Computed values

formula, symmetry, system, experiment, functional, remark, result
Mg2SiGeO6, R3, "+1.5% biaxial strain parallel to (0001), zero out-of-plane strain", -, rigid-ion Morse (force field), -, strain-induced change in total energy 6.975 meV per atom; average of the two in-plane principal stresses (tension taken as positive) 7.494 GPa
Hf4Mo2BN, P-3m1, at a pressure of 4 GPa, -, DFT (PBE), -, volumetric change -2.232 %
InB2N3, Cmc21, -1.5% (100) biaxial strain, -, DFT (r2SCAN), -, strain-induced change in total energy 8.809 meV per atom; average of the two in-plane principal stresses (tension taken as positive) -11.65 GPa
Sr2Cu3InO7, Pmmm, at 2 GPa, -, DFT (PBEsol), -, mean atomic volume 12.1 Å³/atom
LuFe2Pb2, I4/mmm, -, -, DFT (PBEsol), -, mean density of states in a window of roughly ±0.2 eV centred on E_F 0.697 states/eV per atom; spin polarization around the Fermi energy -10.05 %; highest spin moment of any atom 2.429 μB
orthorhombic SrSnO3, Pnma, -, "density = 6.434 g/cm³ (perovskite, from unit-cell volume), a = 4.033 Å (perovskite, on the paper's own axes)", DFT (PBEsol), -, ρ_calc 6.357 g/cm^3; avg. NN distance r_NN 2.155 Å; lattice constant a 5.746 Å; lattice parameter b 8.090 Å; c 5.717 Å; average distance from the Sn site to its 6 nearest neighbors 2.071 Å
Li6MoO6, R-3, -, -, DFT (r2SCAN), -, E_form -2.19 eV per atom
CoAgTe4, P2/m, -, -, rev-vdW-DF2, -, mean density of states in a window of roughly ±0.2 eV centred on E_F 0.572 states/eV per atom
Ge3C, R3m, -, -, DFT (PBE), -, density of states at the Fermi level 0.135 states/eV per atom
Pb2STe, Pmm2, +3% biaxial strain in the (100) plane, -, DFT (r2SCAN), -, conduction-band effective mass 0.15 m_e
MnFe2Pt2Ni7, Pmmm, -, -, PET-OMat-S (machine-learned potential), -, lowest ω_opt(Γ) (< 0 if imaginary) 83.41 cm⁻¹
Cd4Pb2S5Te, P3m1, -, -, LDA+U, -, calculated bandgap 0.69 eV
BiSbSe3, -, "sheet, +2% uniaxial strain along a shortest lattice vector", -, DFT (PBEsol), -, CBM depth below vacuum 5.13 eV
GeSiCSn, Pmm2, -, -, DFT (PBE), -, mean density of states in a window of roughly ±0.2 eV centred on E_F 0.288 states/eV per atom
HfTiVN3, P3m1, -, -, DFT (PBEsol), -, ρ_calc 9.080 g/cm^3; avg. NN distance r_NN 2.116 Å; lattice constant a 3.038 Å; c 7.303 Å; average distance from the V site to its 6 nearest neighbors 2.092 Å
FeCo2Pd, P2/m, -, -, SevenNet-l3i5 (machine-learned potential), -, mean atomic volume 12.6 Å³/atom
Mo6C5, C2/m, -, -, DFT (r2SCAN), -, mean density of states in a window of roughly ±0.4 eV centred on E_F 0.579 states/eV per atom
TaAl5, P6322, -, -, DFT (r2SCAN), -, E_form -0.19 eV per atom
thortveitite-type Mg2As2O7, C2/m, -, -, WC, doubtful, hole effective mass (harmonic mean over directions) 1.353 m_e
In6P2As3Sb, P3m1, +2% (0001) biaxial strain, -, PET-OMAD-S (machine-learned potential), -, mean atomic volume 23.0 Å³/atom
Ga2PAs, Pmc21, +1.2% uniaxial deformation along [010], -, DFT (PBE), -, maximum distance from Ga to its first-shell neighbors 2.495 Å; average transverse strain -0.239 %
Ga5AlN6, P3m1, -, -, DFT (PBE), -, ρ_calc 5.493 g/cm^3; avg. NN distance r_NN 1.950 Å; lattice constant a 3.199 Å; c 15.68 Å; average distance from the N site to its 4 nearest neighbors 1.959 Å
GeSi2, Cm, +0.75% (001) biaxial strain, -, PET-OMat-S (machine-learned potential), -, mean atomic volume 21.6 Å³/atom
TaMo5, Cmmm, +1% (001) biaxial strain, -, DFT (PBE), "doubtful: the average over energy may be far from the value at the Fermi level itself, and can even change the other way", mean density of states in a window of roughly ±0.2 eV centred on E_F 0.541 states/eV per atom
In5Cl9, R-3c, at a pressure of 1.5 GPa, -, vdW-DF2, -, conduction-band effective mass 0.67 m_e
Ca6BiPbN2, Fm-3m, -, -, PET-OMat-S (machine-learned potential), -, mean atomic volume 23.8 Å³/atom
Ge4S7Se, R3m, -, -, BLYP, doubtful: the gap is so narrow that the bands may be crossed or inverted, calculated bandgap 0.06 eV
iron diselenide, P-3m1, -, -, PBE+D3(BJ), not the ground state, mean density of states in a window of roughly ±0.2 eV centred on E_F 0.993 states/eV per atom; average electron speed at the Fermi level 1.954 10⁵ m/s; spin polarization around the Fermi energy -59.11 %; highest spin moment of any atom 1.405 μB; relative energy E_rel (reference: Pnnm structure) 174.5 meV per atom
aluminum nitride, -, +1.5% (0001) biaxial strain, "unstrained AlN (P63mc): density = 3.255 g/cm³ (ceramic, 98-99.8% purity); unstrained AlN (wurtzite, P63mc): a = 3.112 Å", DFT (PBEsol), -, lattice constant a 3.162 Å; c 4.942 Å; ρ_calc 3.182 g/cm^3; avg. NN distance r_NN 1.909 Å; distance from nitrogen to the closest atom in its first coordination shell 1.909 Å; maximum distance from N to its first-shell neighbors 1.910 Å
rubidium tetrachloropalladate, P4/mmm, +2.4% (001) biaxial strain, -, PET-MAD-S 1.6 (machine-learned potential), -, strain-induced change in total energy 2.842 meV per atom; average of the two in-plane principal stresses (tension taken as positive) 0.553 GPa
Zn4SnSiO8, F-43m, -, -, rigid-ion Morse (force field), -, longitudinal sound speed in the polycrystalline material 6.061 km s⁻¹; aggregate shear-wave velocity V_S 2.917 km s⁻¹; Θ_D (elastic) 446.3 K
Ga2AlN3, Cm, -1.5% (001) biaxial strain, "Ga2AlN3 (alloy, P63mc): band gap = 4.09 eV (film, photoluminescence peak)", HSE06@PBE, -, calculated bandgap 4.01 eV